Calculated properties

| Compound | Space group | experimental value | Functional | Result |
|---|---|---|---|---|
| cubic BeHg3Te4 | P-43m | - | DD-RSH-CAM with spin-orbit coupling | computed excess of the least direct gap over the band gap by DD-RSH-CAM 0.00 eV |
| cubic Ge3P4 | P-43m | - | r2SCAN's bands fitted to HSE06's (with spin-orbit coupling) | band gap of the bands used, in HSE06 with spin-orbit coupling 0.78 eV |
| Sr3SiO | Pnma | volume = 25.54 Å³/atom (diffraction) | r²SCAN | volume 25.7 Å³ per atom |
| orthorhombic MoW2Ti3B4 | Amm2 | - | r²SCAN | bulk modulus 265 GPa |
| tetragonal Fe2Ba2As4O11 | I4/mcm | - | r2SCAN+U | computed band gap 2.93 eV |
| Ti6C3O2 | C2/m | - | r²SCAN | computed band gap 0.00 eV |
| rhombohedral zinc carbodiimide | R-3m | - | HSE06 | computed least direct gap 4.77 eV |
| BaSn3O4 | P-62c | - | r²SCAN | formation energy -1.86 eV per atom |